DFT results

| Crystal | Symmetry | System | Functional | Remark | Result | observed |
|---|---|---|---|---|---|---|
| Tl | P6<sub>3</sub>/mmc, hexagonal | +1% biaxial strain parallel to (0001), zero out-of-plane strain | GGA-PBE | - | calculated band gap 0.00 eV | unstrained Tl (P63/mmc): band gap = 0 eV (a metal, no gap) |
| LiSbTe2 | R-3m | -3% biaxial strain in the (0001) plane, other dimensions held | HSE06@PBE | - | calculated smallest direct gap 1.184 eV | - |
| wurtzite GaN | P63mc | -1.5% biaxial strain in the (11-20) plane | PBE+D3(BJ) | - | calculated band gap 1.96 eV | unstrained GaN (2H, P63mc): band gap = 3.44 eV (direct) |
| O<sub>2</sub>Si | C2, monoclinic | (001) biaxial strain, ε = +2% | LDA | - | calculated band gap 6.38 eV | unstrained O2Si (phase not stated): band gap = 9.2 eV |
| WMoSe3S | - | sheet | HSE | doubtful | ionization energy 5.88 eV | - |
| W4S4Se3Te | Pm | - | rev-vdW-DF2 | doubtful | electron effective mass 0.49 electron masses | - |
| AsMg<sub>6</sub>P<sub>3</sub> | R-3m, rhombohedral | - | GGA-PBE | - | electron effective mass 0.30 electron masses | - |
| MgSnO3 | P4mm | - | r2SCANh | - | calculated smallest direct gap 2.927 eV | - |
| Ca<sub>2</sub>FeNbO<sub>6</sub> | P4/mmm, tetragonal | - | GGA-PBE | - | density of states within about 0.2 eV of the Fermi level 0.293 states/eV per atom; spin polarisation near the Fermi level -56.56 %; largest spin moment on one atom 2.275 μB | - |
| Na<sub>2</sub>NiO<sub>4</sub>V | Imma, orthorhombic | - | PBE+U | - | magnetic moment 0.38 μB per atom | - |
| SiTh<sub>2</sub> | I4/mcm, tetragonal | - | GGA-PBEsol | - | lowest optical phonon at the zone centre (negative if imaginary) -43.15 cm⁻¹ | - |
| WMoTe4 | - | sheet, -0.8% biaxial strain in its plane | LDA | - | electron affinity 3.81 eV | - |
| Be<sub>3</sub>CdHgSe<sub>5</sub> | Imm2, orthorhombic | uniaxial strain ε = +1.2% along [100] | GGA-PBE | - | volume 22.0 Å³ per atom | - |
| As<sub>2</sub>Cu<sub>4</sub>Se | P-6m2, hexagonal | - | optB88-vdW | - | formation energy 0.24 eV per atom | - |
| MoTe<sub>2</sub> | P2<sub>1</sub>/m, monoclinic | (001) biaxial strain, ε = +3% | PBE+D3(BJ) | - | volume 25.1 Å³ per atom | unstrained MoTe2 (P63/mmc): volume = 24.96 Å³/atom (diffraction) |
| Ga<sub>3</sub>In<sub>5</sub>P<sub>8</sub> | C2, monoclinic | - | GGA-PBEsol | - | formation energy -0.06 eV per atom | - |
| CFe2HoSi | Cmcm | - | GGA-PBE | - | lattice constant a 3.729 Å; lattice constant b 10.39 Å; lattice constant c 6.748 Å | - |
| Ag<sub>2</sub>PbS<sub>4</sub>Zn | I-42m, tetragonal | - | SevenNet-0 (machine-learned potential) | - | formation energy -0.26 eV per atom | - |
| FeLa<sub>2</sub>O<sub>6</sub>Ti | Fm-3m, cubic | - | GGA-PBEsol | without LO-TO splitting | highest zone-center phonon 766 cm⁻¹ | - |
| AlN<sub>2</sub>Sc | P3m1, trigonal | - | GW (G0W0 from PBE) | - | calculated band gap 3.93 eV | - |
| HfZrW2Re2 | Imm2 | - | SevenNet-0 (machine-learned potential) | - | bulk modulus 223 GPa | - |
| CaCdF<sub>4</sub> | R-3m, rhombohedral | - | GGA-PBE | doubtful | hole mass (harmonic mean over directions) 4.029 m_e | - |
| CrNbO4 | Pmn21 | - | GGA-PBEsol | - | bulk modulus 90 GPa | CrNbO4 (alloy, P42/mnm): bulk modulus = 180 GPa |
| Cr<sub>2</sub>MoSi<sub>6</sub> | C222, orthorhombic | (001) biaxial strain, ε = +0.5% | PET-OMat-S (machine-learned potential) | - | volume 12.6 Å³ per atom | - |